First-principles data

NbRuMo4 (Cmmm) by PBEsol+DMFT -> largest long-lived d-shell local moment in the paramagnetic state 0.151 Bohr magnetons, max. d-shell μ_inst 1.756 Bohr magnetons, quasiparticle mass enhancement 1/Z 1.139
CdMg₂S₂O (Cm, No. 8) by HSE06 -> electron band mass 0.27 m0
In3GaAl2Sb6 (P-4m2) by r²SCAN -> electron band mass 0.04 m0
TiV₂Rh₉ (P3̄m1, No. 164) by r2SCAN+SOC -> calculated band-gap energy 0.00 eV
WMoTiC₃ (P6̄, No. 174) by revTPSS -> DOS near E_F (about ±0.2 eV) 0.727 states/eV per atom
SrInP (P3m1, No. 156) by BLYP+D3 -> lowest ω_opt(Γ) (< 0 if imaginary) 96.61 cm-1
2H-tungsten diselenide (P6₃/mmc, No. 194), -1.5% [112̄0] uniaxial strain by HSEsol -> calculated E_g^dir 2.011 eV; vs lab value: WSe2 (P63/mmc): smallest direct gap 1.69 eV (as the energy of the A exciton, extrapolated to 0 K, by reflectance contrast spectroscopy, on a flake 20 nm thick)
RbPBr6 (C2/m) by GGA-PBEsol (remark: doubtful: the gap is so narrow that the bands may be inverted) -> hole effective mass m_h* harmonically averaged over directions 0.758 m0
LiCuGa₂Se₄ (I4̄, No. 82), +0.75% [110] uniaxial strain by HSE06 -> calculated band-gap energy 2.10 eV
Sc₃Pd₂Ni (P4/mmm, No. 123), -1% [110] uniaxial strain by r²SCAN -> calculated band-gap energy 0.00 eV
GeSiO3 (R-3) by LDA (remark: doubtful: it relaxed to a cell whose proportions differ from the given one's by over 8%) -> lowest ω_opt(Γ) (< 0 if imaginary) 152.6 cm-1
Pd₃Se₂ (R32, No. 155) by MACE-MPA-0 (machine-learned potential) -> lowest ω_opt(Γ) (< 0 if imaginary) 83.61 cm-1
NaAgIn₂Se₃Te (P1, No. 1) by PBEsol+D3 -> V/N 28.2 A^3/atom
LaBrI2 (Cmcm) by r2SCAN+D3(BJ) -> E_form -2.21 eV per atom
TiTa₂W₃N₆ (P3m1, No. 156) by GGA-PBEsol -> elastic modulus C33 747.2 GPa, elastic modulus C44 166.3 GPa, ν (Hill average) 0.263, v_L (polycrystal) 6.705 km/s, isotropic aggregate V_S 3.804 km/s, Debye temperature from elastic constants 581.6 K
Mn₂AlGe (I4mm, No. 107) by PET-OMat-S (machine-learned potential) -> bulk modulus B 134 GPa
SnSSe (I2₁2₁2₁, No. 24) by HSE06 -> calculated E_g^dir 2.580 eV
LiMgTlO₃ (Imm2, No. 44) by GGA-PBEsol -> lowest ω_opt(Γ) (< 0 if imaginary) 120.2 cm-1, mean clamped-ion dielectric constant 5.374, isotropic average of the lattice thermal conductivity tensor at 300 K 5.713 W/(m·K), κ_l,avg (300 K, no isotope scattering) 5.727 W/(m·K), orientationally averaged refractive index in the long-wavelength limit 2.318
RuRhZnSn (F4̄3m, No. 216) by r²SCAN -> V/N 14.9 A^3/atom
La₃AuN₃ (P4/mmm, No. 123) by PET-OMat-S (machine-learned potential) -> lowest ω_opt(Γ) (< 0 if imaginary) 81.61 cm-1
RbK₄CuSb₂ (R3̄m, No. 166) by GGA-PBEsol -> E_form -0.35 eV per atom
BeZnSe₂ (R3̄m, No. 166) by HISS -> V/N 16.6 A^3/atom
SrCa₃S₄ (P4/mmm, No. 123) by HSE06+BSE -> n(589 nm) with excitonic effects 2.412
InAl₃Sb₄ (Pmm2, No. 25) by PBEsol+D3(BJ) (remark: without LO-TO splitting) -> highest optical phonon frequency at Γ 342 cm-1
Ba₂ZrSnO₆ (Fm3̄m, No. 225) by GGA-PBEsol -> E_form -2.87 eV per atom
Sr₂AuO₂Br (R3̄m, No. 166), constrained to the Sr₂AuO₂Cl lattice by r2SCANh -> calculated E_g^dir 3.564 eV
LaSn₂Ge₂ (P3̄m1, No. 164) by r²SCAN -> V/N 26.9 A^3/atom
ScZn₂BiO₆ (R3, No. 146) by r²SCAN -> electron band mass 0.36 m0
LaAuInGe₂ (I4̄m2, No. 119), constrained to the LaAuAgGe₂ lattice by HSE06 -> DOS near E_F (about ±0.2 eV) 0.385 states/eV per atom
Tl₂CdZnF₆ (Fm3̄m, No. 225) by PET-MAD-S 1.6 (machine-learned potential) -> V/N 15.4 A^3/atom
FrKI2 (R-3m) by r2SCAN+rVV10 -> hole effective mass m_h* harmonically averaged over directions 1.212 m0
AuZn₃ (Pm3̄m, No. 221) by r2SCAN+rVV10 -> V/N 14.6 A^3/atom; vs lab value: AuZn3 (Pm-3n): volume 15.43 Å³/atom (diffraction)